We ran DFT-PBEsol on Ag3SO4F (P-43m) and found that its ΔEf is -0.9 eV per atom.

When magnesium metagermanate (P21/m) (+3% uniaxial strain along [010]) is calculated with SCAN0, the calculated minimum direct band gap is 6.080 eV. Experiment gives unstrained MgGeO3 (Pbca) an optical gap of 5.68 eV (polycrystal, 295 K, diffuse reflectance).

We ran SevenNet-l3i5 (machine-learned potential) on CaLaAg (I4mm) and found that its ΔEf is -0.2 eV per atom.

When C40H24S2 (P-1) (at 1 GPa) is calculated with SCC-DFTB+LJ (tight binding) (remark: doubtful), the conduction-band effective mass is 3.44 m_e.